Computed values

GaBNP (Amm2) by rVV10 (remark: doubtful) => DOS within ~0.4 eV of EF 0.094 states/eV per atom
GeSi5N8 (I-4) by GGA-PBEsol (remark: without LO-TO splitting) => maximum zone-center phonon frequency (no LO-TO splitting) 935 1/cm
V2FeAu (P4/mmm), at 16 GPa by PET-OMat-S (machine-learned potential) => volume per atom 13 Å3/atom
niobium tantalum carbide (NbTaC2) (P4/mmm), using the VTaC2 cell parameters by r²SCAN => lowest Γ-point phonon frequency excluding acoustic modes (imaginary reported as negative) 200.7 1/cm
AlB3N4 (Pm) by LDA => electron band mass 0.63 mₑ
Cd3Hg2S4Se (R3m) by PET-OMat-S (machine-learned potential) => single-crystal elastic constant C44 14.30 GPa, Poisson's ratio (Hill) 0.350, longitudinal sound velocity vl (polycrystalline) 3.514 km s⁻¹, speed of sound (shear waves, polycrystal) 1.689 km s⁻¹, elastic Debye temperature θD 187.9 K
GeSnO3 (Pm-3m) by GGA-PBEsol => heat of formation -1.1 eV per atom
Pd2Ni2SiGe3 (Pm), under biaxial strain of +3% in the (001) plane by PET-OMat-S (machine-learned potential) => E(ε) − E(0) 12.43 meV per atom, avg. in-plane stress (+ = tension) 4.318 GPa
Ga2TeS (P4/mmm) by GGA-PBE => heat of formation 0.0 eV per atom
LaTiTaO6 (P312) by PBEsol+U => computed min. direct gap 3.788 eV
cubic BAs by PBE+D3 => computed min. direct gap 3.284 eV [expt.: smallest direct gap 4.12 eV (298 K, ellipsometry)]
tetragonal Sr2MgWO6 by GGA-PBE => heat of formation -2.8 eV per atom
lanthanum titanium cobalt oxide (La2TiCoO6) (Fm-3m), at a pressure of 8 GPa by PBEsol+U => magnetic moment per atom 0.3 μB per atom
yttrium indium nitride (YIn5N6) (P-3m1) by PBE0@PBE => computed min. direct gap 1.905 eV
RhIrAl2 intermetallic (P4/mmm) by PET-OMat-S (machine-learned potential) (remark: without LO-TO splitting) => maximum zone-center phonon frequency (no LO-TO splitting) 329 1/cm
lead calcium titanium oxide (PbCaTi2O6) (P4/mmm) by GGA-PBEsol => mass per unit volume 6.234 g/cm³, average nearest-neighbour interatomic distance 2.088 Å, a-axis length 3.880 Å, cell length c 7.770 Å, average of the 12 shortest interatomic distances from the Pb site 2.785 Å
potassium zirconium tungsten oxide (K2ZrWO6) (P4/mmm) by GGA-PBEsol => volume per atom 13 Å3/atom
tungsten molybdenum selenide (WMoSe4) (P-6m2), under biaxial strain of +1.6% in the (0001) plane, other dimensions fixed by PBE0@PBE => computed energy band gap 1.9 eV [expt.: Mo0.5W0.5Se2 (monolayer, P63/mmc): optical gap 1.65 eV (monolayer, 12 K, photoluminescence)]
Fe2Co3Ni3 intermetallic (P4mm) by EAM (force field) => volume per atom 11 Å3/atom
vanadium platinum silicide (VPt2Si3) (Pmc21) by LDA (VWN) => DOS within ~0.4 eV of EF 0.322 states/eV per atom
lead tin tantalum oxide (Pb4Sn2Ta2O13) (Imm2) by GGA-PBEsol => computed energy band gap 1.4 eV
In2AsP (P3m1), under biaxial strain of -1% in the (0001) plane by r²SCAN => E(ε) − E(0) 2.362 meV per atom, avg. in-plane stress (+ = tension) -1.416 GPa
gallium sulfide (GaS) (Fm-3m), using the GaSe cell parameters by GGA-PBE => DOS within ~0.2 eV of EF 0.525 states/eV per atom
europium platinum germanide (EuPt4Ge12) (Im-3) by PBE+U => a-axis length 8.755 Å [expt.: a = 8.643 Å (filled skutterudite)]
AlTaSe4 (P-6m2) by PBE+rVV10L (remark: doubtful) => DOS within ~0.4 eV of EF 0.685 states/eV per atom
thallium indium titanium sulfide (TlInTi2S6) (Pmm2), using the TlGaTi2S6 cell parameters by GGA-PBEsol (remark: doubtful: the gap is so narrow that the bands may be crossed or inverted) => computed min. direct gap 0.189 eV
HgCdSSe (Pmm2) by GGA-PBEsol => a-axis length 4.235 Å, length of lattice vector b 4.241 Å, cell length c 5.980 Å, mass per unit volume 6.556 g/cm³, average nearest-neighbour interatomic distance 2.567 Å
hafnium zirconium oxide (HfZrO4) (I41/a), under biaxial strain of +1% in the (001) plane by GGA-PBE (remark: doubtful) => mh* (harmonic average over directions) 1.529 mₑ
Co2Au3In3 (P3m1), +1.5% uniaxial strain along [0001] by LDA => DOS within ~0.2 eV of EF 0.527 states/eV per atom, spin polarization near the Fermi level -18.90 %, largest on-site spin moment 1.534 μB, axial stress under uniaxial loading (tensile positive) 0.167 GPa
Ag3Sn intermetallic (Pm-3m) by GGA-PBE => lowest Γ-point phonon frequency excluding acoustic modes (imaginary reported as negative) 79.16 1/cm
magnesium zinc oxide (MgZn2O3) (Imm2), uniaxial [001] strain of +2.4% by GGA-PBEsol => a-axis length 3.206 Å, length of lattice vector b 9.576 Å, cell length c 4.645 Å, mass per unit volume 4.729 g/cm³, average nearest-neighbour interatomic distance 1.971 Å, minimum distance from O to its nearest neighbors 1.964 Å
InGa3Al2P2As4 (P1), uniaxial [100] strain of +2% by GGA-PBEsol => a-axis length 7.065 Å, length of lattice vector b 6.939 Å, cell length c 6.905 Å, mass per unit volume 4.470 g/cm³, average nearest-neighbour interatomic distance 2.415 Å, minimum distance from As to its nearest neighbors 2.434 Å